DFT results

- Hf₂TiSe₄Te₂ (space group P3m1, no. 156): r2SCAN+D3(BJ) volume 25.9 Å³/atom
- lutetium orthoniobate (space group P2₁, no. 4): GGA-PBEsol volume 11.5 Å³/atom
- BaSnZr₂O₆ (space group P4/mmm, no. 123): MACE-MPA-0 (machine-learned potential) (remark: without LO-TO splitting) highest zone-center phonon 729 cm-1
- Ba3BPO3 (space group P63/mmc): HSE06@PBE calculated smallest direct gap 2.519 eV
- ordered GeS₀.₂₅Se₀.₂₅Te₀.₅ (space group Pmm2, no. 25): PET-OMat-S (machine-learned potential) volume 25.4 Å³/atom
- Ti3MoSi8 (space group P2/m): optB88-vdW formation energy -0.29 eV/atom
- ordered CdSe₀.₅Te₀.₅ (space group R3m, no. 160): vdW-DF2 lowest optical phonon at the zone centre (negative if imaginary) 27.13 cm⁻¹
- PtPdNi2Si4 (space group Pm), +1.6% biaxial strain in the (010) plane: GGA-PBEsol lattice constant a 5.428 Å, lattice constant b 3.356 Å, lattice constant c 5.880 Å, density 8.234 g/cm³, mean distance to the nearest neighbour 2.330 Å, shortest distance from Si to its first shell of neighbours 2.303 Å
- Mg2AsCl (space group R3m): PET-OMat-S+D3(BJ) (machine-learned potential) bulk modulus 30 GPa
- cubic strontium difluoride: GGA-PBE volume 16.5 Å³/atom [measured: volume = 15.54 Å³/atom (diffraction)]
- ordered Mg₀.₅Zn₀.₅Se (space group P3m1, no. 156): GGA-PBE elastic constant C13 31.71 GPa, elastic constant C33 89.27 GPa, elastic constant C44 16.37 GPa
- ordered HfTa₁.₅Nb₀.₅C₃ (space group Pm, no. 6), -1% (001) biaxial strain: GGA-PBEsol density of states within about 0.4 eV of the Fermi level 0.282 states/eV per atom, energy relative to the unstrained cell 4.524 meV/atom, mean in-plane stress, positive in tension -6.385 GPa
- ordered MoSe₀.₅Te₁.₅ (space group P6̄m2, no. 187), -3% (0001) biaxial strain: rev-vdW-DF2 (remark: doubtful) energy relative to the unstrained cell 24.14 meV/atom
- SnGeSe4 (space group P-3m1): DFT-LDA (remark: without LO-TO splitting) highest zone-center phonon 277 cm-1
- Co₃Fe (space group P4/mmm, no. 123): r²SCAN (remark: not the ground state; doubtful: it includes the strain energy of another functional's geometry) formation energy 0.15 eV/atom
- GaBAsSb (space group R3m, no. 160): PET-OMat-S (machine-learned potential) (remark: without LO-TO splitting) highest zone-center phonon 583 cm-1
- La₃In₄Ge (space group I4/mcm, no. 140), biaxially strained by +1.5% in the (110) plane, cell otherwise fixed: PBE+D3(BJ) density of states within about 0.4 eV of the Fermi level 0.589 states/eV per atom
- Sc2GaBiO6 (space group Cm): SevenNet-0 (machine-learned potential) (remark: without LO-TO splitting) highest zone-center phonon 615 cm-1
- ordered Hf₀.₆Ti₀.₄O₂ (space group I4/mmm, no. 139), at the lattice parameters of Hf₃Zr₂O₁₀: r²SCAN electron effective mass 2.34 m_e
- BaPtZnGa (space group R3m, no. 160): GGA-PBE volume 25.0 Å³/atom
- RuRhAgAl (space group F-43m): SevenNet-0 (machine-learned potential) shear modulus (Hill average) 12.33 GPa, Young's modulus (Hill average) 36.08 GPa, elastic constant C11 174.5 GPa, elastic constant C12 160.6 GPa, elastic constant C44 18.03 GPa, Poisson's ratio (Hill average) 0.464
- MgSnZn2O4 (space group Cm), +3% uniaxial strain along [001]: DFT-LDA calculated band gap 0.82 eV
- Ge₃SiC (space group R3m, no. 160): PET-OMat-S (machine-learned potential) lowest optical phonon at the zone centre (negative if imaginary) 51.80 cm⁻¹
- Zn4SSeTe2 (space group Amm2): PET-MAD-S 1.6+D3(BJ) (machine-learned potential) bulk modulus 58 GPa
- Dy₄Ni₃Ge₇P (space group Pmm2, no. 25): GGA-PBE formation energy -0.71 eV/atom
- Ba₂LaCu₂NbO₈ (space group P4/mmm, no. 123): r²SCAN density 6.657 g/cm³, mean distance to the nearest neighbour 2.145 Å, lattice constant a 3.976 Å, lattice constant c 12.01 Å, mean distance from the Nb site to its 6 nearest neighbours 1.979 Å
- Cs₃BrI₂ (space group C2/m, no. 12), +3% (010) biaxial strain: HSE06@PBE calculated band gap 4.72 eV
- InBNAs (space group P3m1): GGA-PBEsol lowest optical phonon at the zone centre (negative if imaginary) 91.73 cm⁻¹
- 1T-PtSe2 (space group P-3m1), -1% uniaxial strain along [0001]: DFT-LDA volume 19.0 Å³/atom [measured: unstrained PtSe2 (P-3m1): volume = 20.18 Å³/atom (diffraction)]
- Ba₂Sr₂Co₃F₁₄ (space group P6̄2m, no. 189): PBE+U calculated gap between filled and empty bands at the mesh's k-points, which can be wider than the band gap (0 if under 0.1 eV) 2.89 eV
- PbIn₂S₂Te₂ (space group R3m, no. 160): DFT-LDA volume 26.1 Å³/atom
- ordered Hf₀.₇₅Zr₀.₂₅S₂ (space group Immm, no. 71): MACE-MPA-0 (machine-learned potential) volume 22.6 Å³/atom